Simulation summary

Cs2GeF6 (Fm-3m), on the lattice of Cs2SiF6 by DFT (LDA) => computed lowest direct bandgap 6.487 eV
rhombohedral ScIn2AlO6 (#146), +1% uniaxial strain parallel to [1-100] by DFT-PBEsol => computed lowest direct bandgap 2.522 eV
rhombohedral ordered Sc0.5In0.5N (#166) by WC => computed band gap 1.8 eV
monoclinic Ag2CuAl (#8), Cm ordering, 50% unlike pairs by PBEsol+D3 (remark: doubtful: it includes the strain energy of another functional's geometry) => relative energy vs. the Cm ordering with 100% heteroatomic pairs 10.73 meV/atom
cubic ordered BaTe0.25Se0.75 (#221) by DFT-PBE => hole effective mass (harmonic mean over directions) 0.449 m0, Voigt–Reuss–Hill shear modulus 19.83 GPa, polycrystalline Young's modulus (Hill) 49.75 GPa, elastic stiffness c11 76.26 GPa, elastic stiffness c12 12.47 GPa
monoclinic Li2AsPS6 (#8), biaxial ε∥ = +1%, (100) plane by DFT-PBE => conduction-band effective mass 2.26 m0
PbPdO2 (Imma), -0.75% uniaxial strain along [001] by DFT-PBE => a-axis length 5.530 Å, cell parameter along the b axis 9.628 Å, lattice constant c 4.740 Å, calculated density 9.097 g/cm³, average nearest-neighbour interatomic distance 2.140 Å, shortest bond length from O to its first coordination sphere 2.060 Å; vs experimental value: PbPdO2 (Imma): a = 5.46 Å (powder XRD, on the paper's own axes)
orthorhombic PbRuO4 (#65), P = 8 GPa by DFT-PBE => a-axis length 6.734 Å, cell parameter along the b axis 6.721 Å, lattice constant c 3.264 Å, calculated density 8.370 g/cm³, average nearest-neighbour interatomic distance 2.001 Å, shortest bond length from Pb to its first coordination sphere 2.166 Å